{"formula": "CsRh2As2", "sg": "I4/mmm, #139", "xc": "r2SCAN+rVV10", "crystal density [g cm⁻³]": 6.92, "energy relative to competing phases [meV atom⁻¹]": -138, "energy of cohesion [eV per atom]": 4.43, "DOS at EF [per eV per atom]": 0.28}
{"formula": "Bi2In4S9", "sg": "P-3c1, #165", "xc": "hybrid DFT (HSE06)", "calculated band gap Eg [eV]": 1.96}
{"formula": "YCr(BO3)2(10-14) surface", "sg": "R-3, #148", "xc": "r2SCAN+U", "specific surface energy [J/m²]": 1.04}
{"formula": "TbScGe", "sg": "I4/mmm, #139", "xc": "DFT (PBEsol)", "volume [Å³ per atom]": 22.5}
{"formula": "Ti3Pd2", "sg": "P4/mmm, #123", "xc": "DFT (PBEsol)", "E_form [eV per atom]": -0.45}
{"formula": "Nb4SiTe4", "sg": "Pbam, #55", "xc": "r2SCAN+rVV10", "calculated band gap Eg [eV]": 0.00}
{"formula": "trigonal Cr5S6", "xc": "r2SCAN, from the optical spectrum", "conduction-electron plasma energy [eV]": 1.79}
{"formula": "TbSCl", "sg": "P21/c, #14", "case": "temperature: 300", "xc": "r2SCAN+rVV10", "lattice thermal conductivity along the most conductive direction at 300 K (BTE, r2SCAN) [W/mK]": 3.27, "κL (avg., isotopically pure, 300 K, r2SCAN-BTE) [W/mK]": 2.83, "four-phonon scattering rate of heat-carrying phonons normalized to their total rate at 300 K (Boltzmann equation, r2SCAN functional) [%]": 10.0, "phonon mean free path at 50% cumulative lattice thermal conductivity at 300 K (BTE, r2SCAN) [nm]": 18.1, "lattice thermal conductivity κa at 300 K from r2SCAN BTE calculations [W/mK]": 2.09, "κph(300 K) parallel to b from the Peierls–Boltzmann equation at the r²SCAN level [W/mK]": 3.12}
{"formula": "chalcopyrite MgSnAs2", "sg": "I-42d", "xc": "r2SCAN+rVV10 with independent particles and HSE06's gap, at long wavelengths", "static birefringence Δn (IPA)": 0.044, "zero-frequency IPA refractive index n(0)": 3.09}
{"formula": "Gd2Ni2O5", "sg": "P4/mmm, #123", "xc": "DFT (r2SCAN)", "volume [Å³ per atom]": 11.2}
{"formula": "LaIrO3", "sg": "Pnma, #62", "xc": "AMSET without the carriers' screening of phonons (r2SCAN's bands fitted to HSE06's, with spin-orbit coupling)", "ratio of POP to total scattering rate for electrons in the pristine crystal at T = 900 K [%]": 80, "thermoelectric power factor (PF) anisotropy ratio, best/worst axis, with electron doping optimised for the best axis (AMSET, T = 900 K)": 2.3, "AMSET power factor at 900 K and optimal electron doping along the most favourable axis [μW/(cm K²)]": 13.5, "n-type electrical conductivity from AMSET at a carrier density of 10¹⁹ cm⁻³ and T = 900 K [S/cm]": 2, "AMSET-calculated mobility at 900 K for an electron concentration of 10¹⁹ cm⁻³ [cm²/(V s)]": 1}
{"formula": "B20 RuGe", "sg": "P213, #198", "xc": "hybrid DFT (HSE06)", "calculated Eg^dir [eV]": 0.70, "calculated Eg^SOC [eV]": 0.52, "observed": "band gap 0.15 eV (B20 cubic, ceramic, electrical resistivity)"}
{"formula": "Tl2Ca3I8", "sg": "C2/m", "xc": "the Bethe-Salpeter equation (on r2SCAN's bands)", "Bethe-Salpeter binding energy Eb of the first singlet exciton [eV]": 0.686, "exciton singlet–triplet splitting [meV]": 349.1, "oscillator strength of the first bright exciton along its strongest polarization direction [per nm³]": 3.85, "total oscillator strength of the first bright excitonic transition [per nm³]": 1.28, "splitting between the lowest singlet and the first non-dark singlet [meV]": 0.000, "energy offset ΔE of the lowest optically bright exciton from the lowest singlet state [meV]": 0.000}
{"formula": "Ga6MoO12", "sg": "R-3, #148", "xc": "r2SCAN, quasi-harmonic to first order", "r²SCAN orientation-averaged coefficient of linear thermal expansion at 300 K [ppm/°C]": 10.4, "r²SCAN mean coefficient of linear thermal expansion (CLTE) between 300 and 1000 K [ppm/°C]": 11.9, "r2SCAN Grüneisen parameter γ at 300 K": 2.16, "thermal pressure coefficient αK_T at 300 K calculated with r²SCAN [MPa/K]": 6.77}
{"formula": "HgIn4Te3(121) surface", "sg": "P2/c, #13", "xc": "r2SCAN+rVV10", "specific surface energy [J/m²]": 0.34}
{"formula": "La2GeP", "sg": "Cmcm, #63", "xc": "DFT (r2SCAN)", "phonon mean free path at 50% cumulative lattice thermal conductivity at 300 K (BTE, r2SCAN) [nm]": 34.0, "four-phonon scattering rate of heat-carrying phonons normalized to their total rate at 300 K (Boltzmann equation, r2SCAN functional) [%]": 11.1}